Simulation summary

CsRbK2I4 (P2/m) by hybrid DFT (HSE06) (remark: without LO-TO splitting) → highest zone-center phonon 106 cm-1
Rb2SnH6 (P-3m1) by r2SCAN+SOC → formation energy -0.07 eV/atom
Zr2MoAu (P4/mmm) by r2SCAN+SOC → formation energy -0.39 eV/atom
Cs3SeO4H (P-43m) by DFT-LDA → lowest optical phonon at the zone centre (negative if imaginary) 17.04 cm⁻¹, mean electronic relative permittivity 2.987, long-wavelength refractive index (mean over directions) 1.728, birefringence (extraordinary less ordinary index) 0.000
Na3Ca3P2Sb (P-62m), cell parameters taken from Na3Sr3P2Sb by DD-RSH-CAM → calculated band gap 1.15 eV
Pb3MgSe2Te2 (R3m), +2% biaxial strain in the (10-10) plane by DFT (PBEsol) → volume 29.5 Å³/atom
Ti2S (P63/mmc) by PET-OMAD-S (machine-learned potential) → volume 15.5 Å³/atom [experiment: Ti2S (Pnnm): volume 14.72 Å³/atom (diffraction)]
MgZn2S2Te (P3m1) by DFT (PBEsol) → elastic constant C13 37.16 GPa, elastic constant C33 103.2 GPa, elastic constant C44 20.29 GPa, Poisson's ratio (Hill average) 0.323, longitudinal speed of sound in a polycrystal 4.702 km/s, transverse speed of sound in a polycrystal 2.406 km/s
PbZn4Te2Se3 (Cm) by PET-OMAD-S (machine-learned potential) → formation energy -0.46 eV/atom
Sr2CuO2Cl (R-3m), cell parameters taken from Sr2CuO2Br by TASK → calculated smallest direct gap 3.550 eV
NaLiBe2Sb2 (P-3m1) by DFT (PBEsol) → static dielectric constant 16.1
zinc-blende ZnSe (F-43m), -1.5% [001] uniaxial strain by DFT-LDA → lowest optical phonon at the zone centre (negative if imaginary) 218.6 cm⁻¹
Ba2LaNbO6 (C2/m) by DFT (r2SCAN) → static dielectric constant 47.5 [experiment: static permittivity 45 (Hakki-Coleman resonator)]
In7PAs6 (R3m), -1% [11-20] uniaxial strain by hybrid DFT (HSE06) → volume 27.9 Å³/atom
Mg3HgTe4 (P-43m), +1.5% [001] uniaxial strain by DD-RSH-CAM → calculated band gap 2.29 eV
PtNi (R-3m), +1% (11-20) biaxial strain by DFT (PBEsol) → magnetic moment 0.48 μB/atom [experiment: unstrained PtNi (disordered, Fm-3m): saturation moment per atom 0.25 μB (disordered, vibrating sample magnetometer)]
YZrAg4 (Cmmm) by SCAN → formation energy -0.24 eV/atom
Ag4ZnCuAl2 (Cmmm) by N12 → density of states within about 0.2 eV of the Fermi level 0.234 states/eV per atom
BaYAuTe3 (P21/m) by DFT (PBEsol) (remark: doubtful: the gap is so narrow that the bands may be inverted) → hole mass (harmonic mean over directions) 0.325 m_e
ZnHfPtPd (F-43m) by hybrid DFT (HSE06) (remark: doubtful: it includes the strain energy of another functional's geometry) → formation energy -0.93 eV/atom
SnSiO4 (I-4), -3.6% [100] uniaxial strain by DFT-LDA → energy relative to the unstrained cell 1.453 meV/atom, uniaxial stress, positive in tension -0.764 GPa
TiZr5N6 (P4/mmm) by HSE03+SOC → volume 11.5 Å³/atom
In2MnSnS4 (I-42m) by DFT (PBEsol) → highest zone-centre vibration of the computed cell 346.1 cm⁻¹, largest spin moment on one atom 4.078 μB
TiCu2 (Fd-3m) by HSEsol → magnetic moment 0.79 μB/atom